Simulation summary

HSE06 hybrid DFT run on SrNdCuS3 (Pnma) (remark: 4f levels left out) finished: calculated band gap = 1.91 eV [experiment: band gap = 1.94 eV (powder, diffuse reflectance)]
G0W0 with spin-orbit coupling run on zinc gallium oxide spinel finished: calculated band gap = 5.00 eV
r2SCAN+rVV10 run on PdTeI (P42/mmc) finished: calculated band gap = 0.00 eV
r2SCAN meta-GGA run on Sc4TaRu5 (P4/mmm) finished: calculated band gap = 0.00 eV
an optimally tuned hybrid with spin-orbit coupling run on 2H-CuGaO2 (P63/mmc) finished: calculated band gap = 2.98 eV [experiment: CuGaO2 (delafossite): optical gap = 3.6 eV (direct absorption edge)]
DD-RSH-CAM with spin-orbit coupling run on Na5H7Se4O18 (P-1) finished: calculated band gap = 9.08 eV
HSE06+D3 run on Sn8(SCN)7(SeCN)F8 (Cm) finished: calculated band gap = 3.52 eV
HSE06 hybrid DFT run on CuSbTe (C2/m) finished: calculated band gap = 0.11 eV
HSE06 hybrid DFT run on Ga5SnSb3Te (P1) finished: calculated band gap = 0.76 eV
r2SCAN meta-GGA run on U2Re3Si5 (P4/mnc) finished: calculated band gap = 0.00 eV
HSE06 hybrid DFT run on PtGa15Sn8O32 (P1) finished: calculated band gap = 1.61 eV
G0W0 with spin-orbit coupling run on cadmium monosulfide (P63mc) finished: calculated band gap = 2.38 eV [experiment: CdS (phase not stated): band gap = 2.42 eV (direct, bulk)]
G0W0 with spin-orbit coupling run on PbLa2Se4 (I-42d) finished: calculated band gap = 2.23 eV [experiment: PbLa2Se4 (I-43d): band gap = 1.26 eV (p-type)]
HSE06 hybrid DFT run on dipotassium pentafluoroaluminate (P4/mmm) finished: calculated band gap = 8.66 eV
HSE06 hybrid DFT run on La3AlO6 (Cmc21) finished: calculated band gap = 5.81 eV
HSE06 hybrid DFT run on stannite CuZn2GaSe4 (I-42m) finished: calculated band gap = 1.76 eV
HSE06 hybrid DFT run on K2Ca4USi4O16 (P-1) finished: calculated band gap = 4.01 eV
r2SCAN meta-GGA run on Bi3ScO6 (Iba2) finished: calculated band gap = 2.81 eV
r2SCAN meta-GGA run on CaCu5 (P6/mmm), NM calculation finished: calculated band gap = 0.00 eV
HSE06 hybrid DFT run on NiAl31O48 (P1) finished: calculated band gap = 2.35 eV
r2SCAN meta-GGA run on Mg2Ga5 (I4/mmm) finished: calculated band gap = 0.00 eV
HSE06 hybrid DFT run on chalcopyrite lithium indium ditelluride finished: calculated band gap = 2.24 eV [experiment: band gap = 1.5 eV (tetragonal, direct)]
r2SCAN meta-GGA run on CrPt2 (I4/mmm) finished: calculated band gap = 0.00 eV
DD-r2SCANH with spin-orbit coupling run on HgCd2O3 (R-3m) finished: calculated band gap = 1.76 eV